Simulation summary

orthorhombic Tb2S3 (space group Pnma) by r2SCAN meta-GGA (remark: without LO-TO splitting) => highest optical phonon frequency at Γ 342 1/cm
monoclinic Ag2B2Se3S (space group C2) by r2SCAN meta-GGA (remark: without LO-TO splitting) => highest optical phonon frequency at Γ 632 1/cm
8H-TaCrBa2O6 by r²SCAN+U (remark: without LO-TO splitting) => highest optical phonon frequency at Γ 837 1/cm
Na3WO4F (space group Pnma) by r2SCAN meta-GGA (remark: without LO-TO splitting) => highest optical phonon frequency at Γ 956 1/cm
monoclinic GaIn2F5 (space group C2/c) by r²SCAN+rVV10 (remark: without LO-TO splitting) => highest optical phonon frequency at Γ 560 1/cm
orthorhombic SrB5O7F3 (space group Cmc2_1) by r2SCAN meta-GGA (remark: without LO-TO splitting) => highest optical phonon frequency at Γ 1460 1/cm
tetragonal ZnCe2BaS5 (space group I4/mcm) by r2SCAN meta-GGA (remark: without LO-TO splitting) => highest optical phonon frequency at Γ 373 1/cm
rhombohedral AlAsO3 (space group R-3) by r²SCAN+rVV10 (remark: without LO-TO splitting) => highest optical phonon frequency at Γ 810 1/cm
tetragonal Mn2Rb3Br7 (space group I4/mmm) by r²SCAN+U+rVV10 (remark: without LO-TO splitting) => highest optical phonon frequency at Γ 191 1/cm
orthorhombic CrYO3 (space group Pnma) by r²SCAN+U (remark: without LO-TO splitting) => highest optical phonon frequency at Γ 704 1/cm
orthorhombic SnCa2Te3 (space group Immm) by r²SCAN+rVV10 (remark: without LO-TO splitting) => highest optical phonon frequency at Γ 182 1/cm
tetragonal TiCu2Cs2Se4 (space group P4_2/mcm) by r²SCAN+rVV10 (remark: without LO-TO splitting) => highest optical phonon frequency at Γ 347 1/cm
monoclinic LuO2H2Cl (space group P2_1/m) by r²SCAN+rVV10 (remark: without LO-TO splitting) => highest optical phonon frequency at Γ 3688 1/cm
double perovskite WZnBa2O6 by r2SCAN meta-GGA (remark: without LO-TO splitting) => highest optical phonon frequency at Γ 813 1/cm [expt.: highest zone-centre phonon 822 cm⁻¹ (powder, Raman)]
B2 NiMn by r2SCAN meta-GGA (remark: without LO-TO splitting) => highest optical phonon frequency at Γ 262 1/cm
BaSnOTe (space group Pnma) by r²SCAN+rVV10 (remark: without LO-TO splitting) => highest optical phonon frequency at Γ 578 1/cm